rhombohedral ZnCrF₆ (No. 148), -2.4% uniaxial strain along [0001] by HISS (remark: without LO-TO splitting) → top zone-centre optical mode 700 cm-1
triclinic Bi₂Sb₄O₈Te (No. 2) by PBEsol → Debye temperature from elastic constants 202.0 K
tetragonal CsRbGeBr₃Cl (No. 107) by PBEsol (remark: doubtful: the cell and its end members may not have kept one structure) → energy relative to the composition-weighted average of CsRbGeBr₄ and CsRbGeCl₄ in their I4mm forms 11.82 meV atom⁻¹
orthorhombic BaVN₃ (No. 63), at 4 GPa by PBEsol+DMFT → long-time d-shell moment in the paramagnet (maximum over sites) 0.046 μ_B, largest instantaneous d-electron local moment 1.627 μ_B
orthorhombic Al₃BAs₄ (No. 38) by LDA → volume 20.0 Å³/atom
monoclinic Li₂HgGeS₂Te₂ (No. 5) by PBEsol → density 5.054 g/cc, average nearest-neighbor distance 2.411 angstrom, b 5.878 angstrom, lattice parameter c 5.802 angstrom, interaxial angle β in the conventional cell 114.8 °
TlInS (Cmcm) by PET-MAD-S 1.6 (machine-learned potential) → isotropic shear modulus μ (Hill approximation) 14.77 GPa, E_Hill 37.83 GPa, VRH Poisson's ratio 0.281, longitudinal sound speed in the polycrystalline material 2.629 km/s, vt (polycrystal) 1.450 km/s, Debye temperature from elastic constants 159.0 K
trigonal CaAu₂Se₂ (No. 164) by HSE06 → volume 24.5 Å³/atom
trigonal BaLaZn₃In (No. 156) by HSE03 → electronic DOS in a window of about ±0.2 eV centered on the Fermi energy 0.644 states/eV per atom
8H-ZnS (No. 186), +1.6% biaxial strain in the (11-20) plane by MACE-MPA-0 (machine-learned potential) → volume 20.6 Å³/atom [expt.: unstrained ZnS (8-layer polytype, P63mc): volume 19.71 Å³/atom (diffraction)]
monoclinic BaAl₂O₄ (No. 5), -2.4% uniaxial strain along [001] by PBEsol → lowest zone-center optical phonon frequency (negative if imaginary) 58.77 cm-1, average high-frequency dielectric constant 3.076, polarization-averaged long-wavelength refractive index 1.754 [expt.: unstrained BaAl2O4 (P63): refractive index 1.683 (at 589 nm)]
monoclinic Ta₂Nb₂Pt (No. 8) by optB88-vdW → electronic DOS in a window of about ±0.4 eV centered on the Fermi energy 0.870 states/eV per atom
orthorhombic CaPtPb₂O₆ (No. 65), +4.5% uniaxial strain along [100], other dimensions held by HSE06 → ΔE vs. the undeformed cell 21.30 meV atom⁻¹, uniaxial stress (tension positive) 10.40 GPa
rhombohedral ScTiP₂ (No. 166) by PBEsol → elastic stiffness c13 90.16 GPa, elastic stiffness c33 196.0 GPa, elastic stiffness c44 104.7 GPa, VRH Poisson's ratio 0.245, longitudinal sound speed in the polycrystalline material 7.611 km/s, vt (polycrystal) 4.423 km/s
cubic Cs₂SrOsO₆ (No. 225), on the lattice of Rb2SrOsO6 by PBEsol (remark: without LO-TO splitting) → top zone-centre optical mode 838 cm-1
cubic Sr₂AuAs (No. 225) by r2SCAN → isotropic shear modulus μ (Hill approximation) 28.40 GPa, E_Hill 70.86 GPa, elastic stiffness c11 105.5 GPa, elastic stiffness c12 17.44 GPa, elastic stiffness c44 21.01 GPa
RbK2TlBr4 (P2/m), on the lattice of RbK2TlCl4 by DD-RSH-CAM → calculated bandgap energy 5.87 eV
tetragonal Rh₂PtAl₃ (No. 123) by HSEsol → volume 13.3 Å³/atom
AlAs, +1% biaxial strain in the (111) plane by GFN1-xTB (tight binding) → volume 22.0 Å³/atom [expt.: unstrained AlAs (F-43m): volume 22.67 Å³/atom (diffraction)]
Mo (Im-3m) by PBEsol → intrinsic resistivity at 300 K 5.3 μΩ cm [expt.: resistivity 5.2 μΩ cm (293 K)]
CsCl-type MnZn, on the lattice of MnAl by HISS → magnetic moment 2.11 Bohr magnetons per atom
rhombohedral KYSSe (No. 160) by r2SCAN → electron effective mass 0.56 mₑ
cubic Mn₂CoAl (No. 216), +1.5% biaxial strain in the (110) plane by WC → maximum site-projected spin moment 3.075 μ_B
CsCaP (P4/nmm), +1% biaxial strain in the (001) plane by optB88-vdW → volume 34.7 Å³/atom
tetragonal BeCd₂S₂Se (No. 119) by PBEsol (remark: doubtful) → static k value 10.3
hexagonal ZnMoN₂ (No. 194), +1% biaxial strain in the (0001) plane, other dimensions held by PBEsol → calculated direct band gap 1.510 eV
trigonal Sn₂GeSe₃ (No. 156) by SOGGA11 (remark: doubtful) → formation enthalpy -0.33 eV atom⁻¹
TaNi6In (P-6m2) by WC → electronic DOS in a window of about ±0.2 eV centered on the Fermi energy 0.441 states/eV per atom
marcasite FeTe2 (Pnnm) by PBEsol+DMFT → long-time d-shell moment in the paramagnet (maximum over sites) 0.093 μ_B, largest instantaneous d-electron local moment 1.573 μ_B
cubic Mg₂GeO₄ (No. 227), +3.6% uniaxial strain along [001] by rigid-ion Morse (force field) → ΔE vs. the undeformed cell 6.816 meV atom⁻¹, uniaxial stress (tension positive) 5.742 GPa
rhombohedral Ba₂LiO₂Br (No. 166) by SevenNet-0 (machine-learned potential) → bulk modulus 39 GPa
orthorhombic MgCd₅Te₆ (No. 21), +1.5% shear strain between [010] and [001] by HSE06 → calculated bandgap energy 1.74 eV